Simulation summary

formula & space group & system & functional & remark & result & experimental value \\
\hline
tetragonal Ni$_5$GeSi & P4/mmm, no. 123 & - & PET-OMat-S (machine-learned potential) & without LO-TO splitting & highest zone-center phonon frequency 407 cm-1 & - \\
tetragonal Ti-Au-In compound TiAuIn$_2$ & P4/mmm, no. 123 & under uniaxial strain of -3.6% in the [001] direction & HSE12s+SOC & - & lowest optical phonon at the zone centre (negative if imaginary) 54.85 cm⁻¹ & - \\
tetragonal Pt-Au compound Pt$_2$Au & I4/mmm, no. 139 & - & PBEsol & - & formation energy 0.05 eV/atom & - \\
trigonal ordered Ga$_{2.5}$Al$_{0.5}$N$_2$Sb & P3m1, no. 156 & - & PET-MAD-S 1.6 (machine-learned potential) & without LO-TO splitting & highest zone-center phonon frequency 667 cm-1 & - \\
trigonal zinc titanium nitride ZnTiN$_2$ & P3m1, no. 156 & - & r2SCAN+D3(BJ)-ATM & - & computed band gap 1.34 eV & - \\
GaB3Sb3As & Pmm2 & - & PBEsol & without LO-TO splitting & highest zone-center phonon frequency 605 cm-1 & - \\
triclinic AgAuN$_4$Te$_2$ & P$\bar{1}$, no. 2 & - & BEEF-vdW & - & mean electron effective mass 0.85 m_e & - \\
tetragonal calcium cadmium zinc telluride CaCdZn$_2$Te$_4$ & P$\bar{4}$m2, no. 115 & - & mTASK & - & hole mass (harmonic mean over directions) 0.744 m_e & - \\
orthorhombic Zr-Nb-W-Al compound ZrNbWAl$_9$ & Fmm2, no. 42 & - & HSE06 & - & volume 15.8 Å³/atom & - \\
hexagonal Nb-Cu-Ag compound NbCuAg & P6$_3$/mmc, no. 194 & - & vdW-DF & - & density of states within about 0.4 eV of the Fermi level 0.438 states/eV per atom; highest zone-centre vibration of the computed cell 215.3 cm⁻¹; energy of mixing from NbCu2 and NbAg2 in the P6/mmm structure 32.21 meV/atom & - \\
TiMoS3Se & P3m1 & +2.25% uniaxial strain along [11-20], other dimensions held & vdW-DF-cx & - & density of states within about 0.2 eV of the Fermi level 0.377 states/eV per atom; energy relative to the unstrained cell 5.129 meV/atom; uniaxial stress, positive in tension 3.775 GPa & - \\
cubic Rh-Zn-Al compound Rh$_2$ZnAl & Fm$\bar{3}$m, no. 225 & +2% strain along [001], no Poisson relaxation & HSE06 & - & density of states within about 0.2 eV of the Fermi level 0.222 states/eV per atom; mean Fermi velocity 9.898 10⁵ m/s; energy relative to the unstrained cell 5.140 meV/atom; uniaxial stress, positive in tension 6.064 GPa & - \\
monoclinic calcium magnesium aluminum nitride CaMg$_2$Al$_2$N$_4$ & Cm, no. 8 & - & PET-MAD-S 1.6 (machine-learned potential) & - & shear modulus (Hill average) 78.56 GPa; Young's modulus (Hill average) 196.6 GPa; Poisson's ratio (Hill average) 0.251; longitudinal speed of sound in a polycrystal 8.785 km/s; transverse speed of sound in a polycrystal 5.064 km/s; elastic Debye temperature 731.9 K & - \\
monoclinic KRbLaYTeS$_3$ & Pm, no. 6 & - & HISS & - & volume 30.8 Å³/atom & - \\
rhombohedral Ca-Cu-Zn-Al compound CaCuZnAl & R3m, no. 160 & - & PET-MAD-S 1.6 (machine-learned potential) & - & shear modulus (Hill average) 34.99 GPa; Young's modulus (Hill average) 86.55 GPa; elastic constant C11 142.8 GPa; elastic constant C12 39.48 GPa; elastic constant C13 23.57 GPa; elastic constant C33 69.36 GPa & - \\
rhombohedral iron gold fluoride FeAuF$_6$ & R$\bar{3}$, no. 148 & (10$\bar{1}$0)-plane biaxial strain: +0.8% & MACE-MPA-0 (machine-learned potential) & - & energy relative to the unstrained cell -20.03 meV/atom; mean in-plane stress, positive in tension -1.031 GPa & - \\
monoclinic ordered GaP$_{0.8}$Sb$_{0.2}$ & Cm, no. 8 & - & r2SCAN & - & volume 21.7 Å³/atom & - \\
zinc-blende GaSb & F-43m & at 4 GPa & PET-OMAD-S (machine-learned potential) & without LO-TO splitting & highest zone-center phonon frequency 235 cm-1 & GaSb (zinc blende, F-43m) at ambient pressure: highest zone-centre phonon 225.6 cm⁻¹ (Raman scattering) \\
orthorhombic silver cadmium gallium oxide AgCd$_2$GaO$_4$ & Pmn2$_1$, no. 31 & - & HISS & - & volume 14.8 Å³/atom & - \\
MgCrCl6 & R-3 & - & HSE06 & - & volume 22.0 Å³/atom & - \\
tetragonal barium gold gallium silicide BaAuGa$_2$Si & I4mm, no. 107 & - & PBEsol & - & formation energy -0.54 eV/atom & - \\
tetragonal ordered GaP$_{0.8}$As$_{0.2}$ & I$\bar{4}$m2, no. 119 & - & LDA & - & lowest optical phonon at the zone centre (negative if imaginary) 70.06 cm⁻¹ & - \\
hexagonal Li-Rh compound LiRh & P$\bar{6}$m2, no. 187 & - & PBEsol & - & volume 12.9 Å³/atom & - \\
tetragonal Ti-Au compound Ti$_3$Au & P4/mmm, no. 123 & (001)-plane biaxial strain: +1% & r2SCAN & - & volume 17.1 Å³/atom & unstrained Ti3Au (Pm-3m): volume 17.83 Å³/atom (diffraction) \\